First-principles data

HSE06, on the structure from r²SCAN predicts that arsenopyrite-type IrN2 has an electronic permittivity in HSE06 of 13.54.

HSE06, on the structure from r²SCAN predicts that SiP4O12 in #60 has an electronic permittivity in HSE06 of 2.32.

HSE06, on the structure from r²SCAN predicts that Al2CS in #122 has an electronic permittivity in HSE06 of 5.87.

HSE06, on the structure from r²SCAN+rVV10 gives ScSbS3 in #11 an electronic permittivity in HSE06 of 7.56.

HSE06, on the structure from r²SCAN+rVV10 gives K2SiAs2 in #72 an electronic permittivity in HSE06 of 5.49.

HSE06, on the structure from r²SCAN gives CsCrO3F in Cc an electronic permittivity in HSE06 of 2.48.

HSE06, on the structure from r²SCAN+rVV10 predicts that Ge4SeS3 in #2 has an electronic permittivity in HSE06 of 10.77.

HSE06, on the structure from r²SCAN predicts that NdScO3 in P63cm has an electronic permittivity in HSE06 of 3.82.

When CaTiO3 (Pnma) is measured, the electronic permittivity is 6 (300 K). HSE06, on the structure from B3LYP predicts that CaTiO3 in #167 has an electronic permittivity in HSE06 of 5.05.

HSE06, on the structure from r²SCAN predicts that Ca5Si2N6 in #15 has an electronic permittivity in HSE06 of 4.53.

HSE06, on the structure from r²SCAN+rVV10 predicts that CsMgI3 in P63/mmc has an electronic permittivity in HSE06 of 3.47.

HSE06, on the structure from r²SCAN gives CdBeS2 in #33 an electronic permittivity in HSE06 of 5.15.

HSE06, on the structure from r²SCANh gives olivine-type Ca2GeO4 an electronic permittivity in HSE06 of 2.86.

HSE06, on the structure from r²SCAN predicts that Sr4BiAsO in #107 has an electronic permittivity in HSE06 of 7.25.

HSE06, on the structure from r²SCAN+D4 gives HgAs2 in #164 an electronic permittivity in HSE06 of 12.22.

HSE06, on the structure from r²SCANh predicts that Ca3Al2Si3O12 in Ia-3d has an electronic permittivity in HSE06 of 2.98.

HSE06, on the structure from r²SCAN+rVV10 gives Mg2HgS3 in Fdd2 an electronic permittivity in HSE06 of 4.68.

HSE06, on the structure from r²SCAN+rVV10 gives pyroxene-type BiGaO3 an electronic permittivity in HSE06 of 4.56.

HSE06, on the structure from r²SCAN predicts that BaLu2Te4 in #62 has an electronic permittivity in HSE06 of 7.20.

HSE06, on the structure from r²SCAN gives Y2MoO6 in #15 an electronic permittivity in HSE06 of 4.11.

HSE06, on the structure from r²SCAN gives Pb3ZnTa2O9 in #8 an electronic permittivity in HSE06 of 5.30.

HSE06, on the structure from r²SCAN gives Bi2GeO5 in #36 an electronic permittivity in HSE06 of 4.62.

HSE06, on the structure from r²SCANh predicts that Na2Ti3O7 in #11 has an electronic permittivity in HSE06 of 3.82.

In the lab, Al0.5Ga0.5N (alloy, P63mc) shows an electronic permittivity of 4.4 (film, in the basal plane, infrared ellipsometry). HSE06, on the structure from r²SCAN gives GaAlN2 in P3m1 an electronic permittivity in HSE06 of 4.61.

HSE06, on the structure from r²SCAN gives Pb3ZnNb2O9 in #8 an electronic permittivity in HSE06 of 5.52.

HSE06, on the structure from r²SCAN+rVV10 gives Sc2Se3 in #62 an electronic permittivity in HSE06 of 8.99.

HSE06, on the structure from r²SCAN gives SrCa3Hf4O12 in #6 an electronic permittivity in HSE06 of 3.86.

HSE06, on the structure from r²SCANh gives NaCaTiTaO6 in #7 an electronic permittivity in HSE06 of 4.68.

HSE06, on the structure from r²SCAN gives Er3O4Cl in #63 an electronic permittivity in HSE06 of 3.42.

HSE06, on the structure from r²SCAN predicts that HfSi2O6 in #15 has an electronic permittivity in HSE06 of 2.80.

HSE06, on the structure from r²SCAN+rVV10 predicts that In2Te5 in C2/m has an electronic permittivity in HSE06 of 11.75.

As measured, YF3 (Pnma) has an electronic permittivity of 2.453 (along c, 295 K, polarized infrared reflectance). HSE06, on the structure from r²SCAN predicts that orthorhombic YF3 has an electronic permittivity in HSE06 of 2.47.